DFT results

Q: What does hybrid DFT (HSE06) give for the zinc rhodium oxide Zn2RhO4 (space group Imma)?
A: The calculated smallest valence-to-conduction band separation at the same k-point is 1.00 eV.

Task: estimate the DFT (r2SCAN) result for the strontium gold tin fluoride SrAuSnF7 (space group P-1).
Answer: average volume per atom 15 Å³ per atom

Q: What does DFT (r2SCAN) give for the Ti-Fe-Rh-Sn compound Ti4Fe3Rh4Sn4 (space group P-43m)?
A: The average volume per atom is 16 Å³ per atom.

Task: estimate the a constant relaxation time in r2SCAN with spin-orbit coupling result for Bi2Po2Te (space group R-3m) (temperature: 300, doping: 20).
Answer: thermopower at room temperature for electron doping of 10²⁰ cm⁻³ within the constant scattering time approximation -93 μV K⁻¹ and p-type Seebeck coefficient S (CRTA, p = 10²⁰ cm⁻³, T = 300 K) 115 μV K⁻¹

Q: What does PBEsol+DMFT at 600 K with a fixed double counting, paramagnetic give for the titanium chromium telluride Ti6CrTe (space group Pm-3) (double counting: fixed, bands: pbesol, kelvin: 600)?
A: The charge gap of the paramagnetic DMFT solution is 0.0 eV, the DMFT quasiparticle mass enhancement m*/m_b is 1.71, the Sommerfeld coefficient γ per formula unit from DMFT is 64.5 mJ/(mol K²), the DMFT persistent local moment is 1.94 Bohr magnetons and the instantaneous on-site magnetic moment m_inst (DMFT) is 2.84 Bohr magnetons.

Q: What does DFT (r2SCAN) give for the scandium hafnium nitride Sc3Hf4N8 (space group C2/m)?
A: The magnetic moment is 0.0 Bohr magnetons per atom.

Q: What does hybrid DFT (HSE06) give for BaS3O9 (space group P2/c)?
A: The formation energy is -1.6 eV atom⁻¹.

Task: estimate the DFT (r2SCAN) result for GeTaO4 (space group Imma).
Answer: calculated density 6.07 g/cc, ΔE vs. competing phases 56 meV per atom and cohesive energy (E_coh) 6.29 eV atom⁻¹

Task: estimate the DFT (r2SCAN) result for KBe5Al4B11O28 (space group P2).
Answer: magnetic moment 0.0 Bohr magnetons per atom

Task: estimate the DFT (r2SCAN) result for Fe2AlSe4 (space group P-3m1).
Answer: average volume per atom 23 Å³ per atom

Task: estimate the r2SCAN+U result for the zinc manganese oxide ZnMn4O5 (space group I4/m).
Answer: average volume per atom 11 Å³ per atom

Q: What does DFT (r2SCAN) give for the Ti-Mn-Al compound Ti3Mn4Al (space group P4/mmm)?
A: The magnetic moment is 0.8 Bohr magnetons per atom.

Task: estimate the r2SCAN+rVV10 result for Mn2Te2Se (space group Cmcm) (remark: the magnetic order is undecided).
Answer: magnetic moment 0.0 Bohr magnetons per atom

Task: estimate the r2SCAN+U result for the titanium vanadium oxide TiV2O6 (space group P42/mnm).
Answer: average volume per atom 10 Å³ per atom

Q: What does r2SCAN+rVV10 give for Nb2SiO7 (space group P4/mbm)?
A: The formation energy is -2.7 eV atom⁻¹.

Task: estimate the DFT (r2SCAN) result for tetragonal Fe2B.
Answer: formation energy -0.2 eV atom⁻¹
In experiments on it, the formation enthalpy is -66.9 kJ/mol (at 298 K).

Q: What does r2SCAN+rVV10 give for HgGaTeI3 (space group P1)?
A: The bulk elastic modulus is 11 GPa.

Q: What does DFT (r2SCAN) give for Ca2Cu2O5 (space group Pna21)?
A: The formation energy is -1.9 eV atom⁻¹.

Q: What does DFT (r2SCAN) give for the platinum tungsten oxide Pt2WO5 (space group C2/m)?
A: The calculated band gap E_g is 0.0 eV.

Q: What does r2SCAN+U give for the chromium oxide Cr3O8 (space group P42/mcm)?
A: The formation energy is -1.5 eV atom⁻¹.

Q: What does DFT (r2SCAN) give for bcc Sn (spin-paired calculation)?
A: The calculated band gap E_g is 0.0 eV.
Experiment gives Sn (α) a band gap of 0.0 eV (0 K, direct).

Task: estimate the r2SCAN+rVV10 result for the yttrium nickel sulfide Y2NiS5 (space group P21/m).
Answer: average volume per atom 19 Å³ per atom

Task: estimate the DFT (r2SCAN) result for the magnesium ruthenium oxide MgRu2O5 (space group Cm).
Answer: calculated density 5.38 g/cc, ΔE vs. competing phases 206 meV per atom and cohesive energy (E_coh) 5.00 eV atom⁻¹

Q: What does DFT (r2SCAN) give for the (100) surface of gamma′-V2O5 (space group Pnma)?
A: The E_surf is 0.2 J/m^2.

Task: estimate the r2SCAN+U result for the manganese chromium oxide Mn3CrO6 (space group Ia-3).
Answer: stabilisation of the most favourable collinear or non-collinear magnetic structure with respect to FM 1 meV per magnetic atom

Q: What does DFT (r2SCAN) give for the Hf-Nb-Mn-Fe compound HfNbMn3Fe (space group P63mc)?
A: The formation energy is -0.1 eV atom⁻¹.

Task: estimate the DFT (r2SCAN) result for Fe2Se3 (space group Cmc21).
Answer: average volume per atom 25 Å³ per atom

Q: What does DFT (r2SCAN) give for the sodium beryllium oxide Na2BeO2 (space group C2/m)?
A: The shear elastic modulus is 16 GPa and the elastic modulus is 44 GPa.

Task: estimate the DFT (r2SCAN) result for the sodium vanadium oxide NaV3O6 (space group P-6) (remark: the magnetic order is undecided).
Answer: magnetic moment 0.4 Bohr magnetons per atom

Q: What does DFT (r2SCAN) give for the palladium gold gallium oxide Pd2AuGaO5 (space group Pm)?
A: The calculated density is 8.04 g/cc, the ΔE vs. competing phases is 59 meV per atom, the cohesive energy (E_coh) is 4.02 eV atom⁻¹ and the density of states at the Fermi level is 0.09 per eV per atom.

Task: estimate the DFT (r2SCAN) result for the Sr-La-Mo compound SrLaMo (space group Pbcm).
Answer: calculated density 4.78 g/cc, ΔE vs. competing phases 75 meV per atom, cohesive energy (E_coh) 3.71 eV atom⁻¹ and density of states at the Fermi level 0.82 per eV per atom

Q: What does r2SCAN+DMFT at 600 K with a fixed double counting give for the Fe-Ru-Cu-Ga compound Fe2Ru2CuGa7 (space group C2) (double counting: fixed, bands: r2scan, kelvin: 600)?
A: The magnetic-ion character at the poorer band edge in DMFT, set to 0 if gapless or if a wide band determines the gap is 0.00 %.